Simulation summary

Compound & Space group & Case & Theory & Remark & Result & experiment \\
\hline
TiPtGe$_2$ & #31 & - & GGA-PBE & - & density of states within about 0.4 eV of the Fermi level 0.454 states/eV per atom & - \\
Th$_2$N$_2$BrCl & #99 & superlattice, 1/1 stacking & GGA-PBEsol & - & mean electron mass 0.64 m_e & - \\
CsLuS2 & R-3m & - & r2SCAN meta-GGA & - & hole mass (harmonic mean over directions) 0.548 m_e & - \\
lutetium & #194 & - & PBEsol+SOC & - & density of states within about 0.4 eV of the Fermi level 1.528 states/eV per atom & - \\
Cu2InGaO4 & P-3m1 & 1 + 1 superlattice & MACE-MPA-0 (machine-learned potential) & - & energy of formation -1.3 eV/atom & - \\
nickel bromide & - & free-standing 2D crystal, 2L, θ = 180°, Br aligned over a deeper Br atom & GGA-PBE & - & electron affinity 5.2 eV & - \\
Heusler LiAg$_2$Sn & - & - & WC & - & calculated band gap 0.0 eV & - \\
molybdenum ditelluride & - & free-standing 2D crystal, bilayer, 180° twist, Te on top of Te & r²SCAN+rVV10 & - & ionization energy 5.0 eV & - \\
PdPtAu$_2$ & #187 & superlattice, 4/4 stacking & EAM (force field) & - & volume 16 Å³/atom & - \\
SrCaScReO6 & R-3m & 2 + 2 superlattice & AM05 & - & density of states within about 0.4 eV of the Fermi level 0.396 states/eV per atom & - \\
Sc2AlGaN4 & P4/mmm & 1 + 1 superlattice & vdW-DF-cx & - & calculated band gap 0.3 eV & - \\
GeBrI & - & free-standing 2D crystal, bilayer, 180° twist, I on top of I & HSE06 hybrid DFT & - & calculated band gap 2.7 eV & - \\
gallium telluride & - & free-standing 2D crystal, 2L, θ = 180°, Te atop Ga & r2SCAN meta-GGA & - & electron affinity 4.0 eV & - \\
MgZnSn$_2$Se$_4$ & #6 & superlattice, 1/1 stacking & SevenNet-l3i5 (machine-learned potential) & - & volume 29 Å³/atom & - \\
In4Sb3As & Cm & - & GGA-PBEsol & doubtful: it includes the strain energy of another functional's geometry & energy of formation -0.1 eV/atom & - \\
hafnium diselenide & - & free-standing 2D crystal & revTPSS & - & electron affinity 5.0 eV & - \\
YNi$_2$ & #227 & - & GGA-PBEsol & - & volume 15 Å³/atom & volume 15.26 Å³/atom (diffraction) \\
HgZnSe2 & R3m & - & MS2 & doubtful: so small a gap may close between the k-points & calculated band gap 0.1 eV & - \\
TaNbCN & #156 & superlattice, 4/4 stacking & GGA-PBE & - & energy of formation -0.9 eV/atom & - \\
ordered HgS$_{0.75}$Se$_{0.25}$ & #38 & - & PET-OMat-S (machine-learned potential) & - & volume 28 Å³/atom & - \\
InZnSiN$_3$ & #9 & - & GGA-PBEsol & - & calculated band gap 1.6 eV & - \\
platinum dioxide & - & free-standing 2D crystal & GGA-PBE & - & electron affinity 5.3 eV & - \\
Nb$_2$NO & #166 & - & r2SCAN meta-GGA & - & density of states within about 0.4 eV of the Fermi level 0.513 states/eV per atom & - \\
WMoSe$_2$S$_2$ & #187 & superlattice, 2/2 stacking & GFN1-xTB (tight binding) & - & mean electron mass 0.59 m_e & - \\
TmFe2SiGe & I4mm & 1 + 1 superlattice & PET-OMat-S (machine-learned potential) & - & shear modulus (Hill average) 65.74 GPa; Young's modulus (Hill average) 169.2 GPa; highest zone-centre vibration of the computed cell 419.4 cm⁻¹; Poisson's ratio (Hill average) 0.287; longitudinal speed of sound in a polycrystal 5.137 km/s; transverse speed of sound in a polycrystal 2.807 km/s & - \\
Ba$_2$F$_2$IBr & #99 & superlattice, 1/1 stacking & GGA-PBE & - & volume 29 Å³/atom & - \\
SbGaSe$_2$S & - & free-standing 2D crystal, parallel-stacked bilayer, Se on top of S & r²SCAN+rVV10 & - & calculated smallest direct gap 1.195 eV & - \\
Li$_2$VSe$_2$ & #42 & - & GGA-PBE & - & net moment 0.6 μB/atom & - \\
Mg$_4$S$_2$TeSe & #160 & superlattice, 1/1 stacking & SevenNet-0 (machine-learned potential) & - & bulk modulus 45 GPa & - \\
ordered Nb$_{0.5}$Ta$_{0.5}$Si$_2$ & #22 & - & r2SCAN meta-GGA & - & calculated band gap 0.0 eV & - \\
NbNBr & - & free-standing 2D crystal, bilayer, 180° twist, Br on top of Br & PBE+D3(BJ) & - & density of states within about 0.2 eV of the Fermi level 1.260 states/eV per atom; binding energy of the two layers 0.479 J/m² & - \\
MoSeTe & - & free-standing 2D crystal, parallel-stacked bilayer, Te on top of Se & vdW-DF & - & calculated smallest direct gap 0.377 eV & - \\